DFT results

Compound, Space group, System, Theory, Remark, Result, experiment
Tl4O3, -, 2D slab, HSE06@PBE, -, ionization energy 5.04 eV, -
Ag2Cu3AuSn2, Pm, ε_biax = +0.5% in the (001) plane, CHGNet 0.3.0 (machine-learned potential), doubtful: it relaxed to a cell whose proportions differ from the given one's by over 8%, "energy relative to the unstrained cell 0.200 meV/atom; mean in-plane stress, positive in tension 0.387 GPa", -
Ni5Ge3, C2/c, uniaxial strain ∥ [001]: +2%, GGA-PBEsol, -, lattice constant a 10.68 Å; lattice constant b 6.629 Å; lattice constant c 6.411 Å; density 8.784 g/cm³; mean distance to the nearest neighbour 2.356 Å; shortest distance from Ni to its first shell of neighbours 2.327 Å, -
PtCo3V2Si2, Pm, -, GGA-PBEsol, -, density of states within about 0.2 eV of the Fermi level 0.704 states/eV per atom, -
Ti4CN3, Cmmm, -, SevenNet-0 (machine-learned potential), -, volume 9.7 Å³/atom, -
cadmium diiodide, -, "2D slab, +1% in-plane biaxial strain", GGA-PBE, -, mean electron mass 0.50 m_e, -
Y4InN5, R-3m, -, PBEsol0, -, calculated smallest direct gap 2.807 eV, -
Co2PtNi, Pmmm, -, GGA-PBEsol, -, density 13.07 g/cm³; mean distance to the nearest neighbour 2.437 Å; lattice constant a 2.583 Å; lattice constant b 3.592 Å; lattice constant c 5.090 Å; mean distance from the Co site to its 12 nearest neighbours 2.557 Å, -
GaInO3, R32, uniaxial strain ∥ [0001]: +0.75%, MACE-MPA-0+D3(BJ) (machine-learned potential), -, "energy relative to the unstrained cell 0.395 meV/atom; uniaxial stress, positive in tension 1.493 GPa", -
Janus SnSSe, P3m1, ε_biax = +1.6% in the (0001) plane, GW (G0W0@PBE), -, calculated band gap 1.09 eV, "SnSSe (alloy, P-3m1): band gap = 1.59 eV (nanostructure, diffuse reflectance)"
W2Mo2S3Se5, Cm, "+2% biaxial strain in the (100) plane, other dimensions held", PBE+D3(BJ), -, calculated band gap 0.70 eV, -
Pt3PdSi2, Amm2, ε_biax = -2% in the (010) plane, MACE-MPA-0 (machine-learned potential), -, volume 14.6 Å³/atom, -
HfTaC, P3m1, -, r²SCAN, -, density of states within about 0.2 eV of the Fermi level 0.855 states/eV per atom; mean Fermi velocity 3.182 10⁵ m/s, -
Cd3Zn3S5Se, P3m1, -, GGA-PBEsol, -, hole mass (harmonic mean over directions) 0.299 m_e, -
Ba2YNbO6, Fm-3m, -0.75% biaxial strain in the (001) plane, r²SCAN, doubtful, hole mass (harmonic mean over directions) 1.441 m_e, -
CoIrPt2CuAl5, Pm, -, SevenNet-0 (machine-learned potential), -, energy of formation -0.78 eV/atom, -
CoAl5, P2/m, ε_biax = +1% in the (001) plane, PET-OMat-S (machine-learned potential), -, volume 14.8 Å³/atom, -
Be2HfCo, Fm-3m, -, GGA-PBEsol, -, elastic constant C44 74.32 GPa; Poisson's ratio (Hill average) 0.394, -
wurtzite cadmium monoxide, -, -, MS2, -, volume 16.2 Å³/atom, CdO (Fm-3m): volume = 12.95 Å³/atom (diffraction)
CdSnSe2, P-6m2, at 6 GPa, rVV10, -, density of states within about 0.2 eV of the Fermi level 0.486 states/eV per atom, -
bixbyite In2O3, Ia-3, -, r²SCAN, -, volume 13.2 Å³/atom, volume = 12.94 Å³/atom (diffraction)
Nb3Ir, Pm-3n, ε_biax = +2.4% in the (001) plane, r²SCAN, -, calculated band gap 0.00 eV, "unstrained Nb3Ir (Pm-3n): band gap = 0 eV (a metal, no gap)"
CdZnSeTe, P3m1, -, GGA-PBE, -, energy of formation -0.49 eV/atom, -
Pb2CdS2Se, P-3m1, -, WC, -, calculated smallest direct gap 0.654 eV, -
GaFe3O6, R3, -, SevenNet-0 (machine-learned potential), without LO-TO splitting, top optical phonon 586 cm-1, -
ordered Ta0.75Nb0.25N, P3m1, -, MACE-MPA-0 (machine-learned potential), without LO-TO splitting, top optical phonon 458 cm-1, -
LiLa4CuO8, Cmmm, uniaxial strain ∥ [100]: +2.4%, PET-MAD-S 1.6 (machine-learned potential), -, volume 13.0 Å³/atom, unstrained LiLa4CuO8 (Cmmm): volume = 12.96 Å³/atom (diffraction)
galena (lead monosulfide), Fm-3m, sheared by +3.6% between the [001] and [110] axes, GGA-PBE, without LO-TO splitting, top optical phonon 57 cm-1, unstrained PbS (Fm-3m): highest zone-centre phonon = 65 cm⁻¹ (at 300 K)
aluminium nitride, -, ε_biax = -0.75% in the (0001) plane, HSE06@PBE, -, calculated smallest direct gap 5.553 eV, "unstrained AlN (wurtzite, P63mc): band gap = 6.2 eV (300 K, direct)"
ordered PbS0.5Se0.5, -, "2D slab, +1% in-plane biaxial strain", revPBE, -, calculated band gap 1.55 eV, -
bismuth tellurium bromide, P6_3mc, at the lattice parameters of BiTeCl, PET-MAD-S 1.6+D3(BJ) (machine-learned potential), without LO-TO splitting, top optical phonon 172 cm-1, "BiTeBr (ambient-pressure layered phase, BiTeI type, P3m1): highest zone-centre phonon = 152 cm⁻¹ (single crystal, 300 K, Raman spectroscopy)"
magnesium tin nitride, P3m1, -, DFT-LDA, -, volume 13.7 Å³/atom, -